DFT results

r2SCAN+rVV10 predicts that CsAuSn15Te15 (space group P1) has a crystal density of 6.47 g/cm3 and a cohesive energy of 3.23 eV atom⁻¹.

r2SCAN+rVV10 gives Ag15 Cu1 Pt8 (space group Cm) a shear modulus of 46 GPa and a Young's modulus E of 126 GPa.

r2SCANh predicts that Ga16Al15Si2As31 (space group Cm) has an enthalpy of formation of -0.53 eV atom⁻¹.

r2SCAN+rVV10 predicts that Be1 C1 O3 (space group P3121) has a V/N of 8.6 A^3/atom.

When Se2 Ta1 (P63/mmc) is measured, the work function is 5.5 eV (film, 4 layers, in-situ ultraviolet photoemission). r2SCAN+D4 gives Se2 Ta1(0001) surface (space group P-62c) a workfunction of 5.46 eV.

r²SCAN predicts that Co5 Th1(11-20) surface (space group P6/mmm) has a surface energy of 1.73 J/m2.

TASK gives LiRhSi2O6 (space group C2/c) a calculated TASK lowest direct band gap minus fundamental band gap of 0.00 eV.

r²SCAN gives Co15 Cu1 S32 Th1 Zn7 (space group R3m) a crystal density of 4.89 g/cm3, an energy relative to the most stable decomposition products of 46 meV atom⁻¹ and a cohesive energy of 4.00 eV atom⁻¹.

r²SCAN predicts that MgFe6Sn6 (space group Immm) has a V/N of 17.2 A^3/atom.

HSE predicts that YMgAlSiO6 (space group Ibca) has a calculated minimum direct band gap of 6.47 eV and a calculated band gap with SOC of 6.47 eV.

GGA-PBEsol predicts that B4 Nb3 Pt1 Ru1(001) surface (space group Pmmn) has a workfunction of 5.34 eV.

HSE predicts that S2 Sc2 Se1 (space group Immm) has a calculated minimum direct band gap of 2.59 eV, a calculated band gap with SOC of 2.10 eV, a crystal density of 3.39 g/cm3 and an energy relative to the most stable decomposition products of 17 meV atom⁻¹.

r²SCAN gives Ba4 Nb6 O19 (space group I23) a V/N of 15.3 A^3/atom.

r2SCAN+rVV10 gives Br4 Ru1 Sc3 (space group Pnma) a bulk modulus of 23 GPa.

r²SCAN predicts that Ta3V14S32 (space group P3m1) has a crystal density of 4.15 g/cm3, an energy relative to the most stable decomposition products of 17 meV atom⁻¹, a cohesive energy of 4.86 eV atom⁻¹ and a density of states at the Fermi level of 0.25 per eV per atom.

r²SCAN predicts that AcNiO3 (space group Pm-3m) has a shear modulus of 112 GPa and a Young's modulus E of 281 GPa.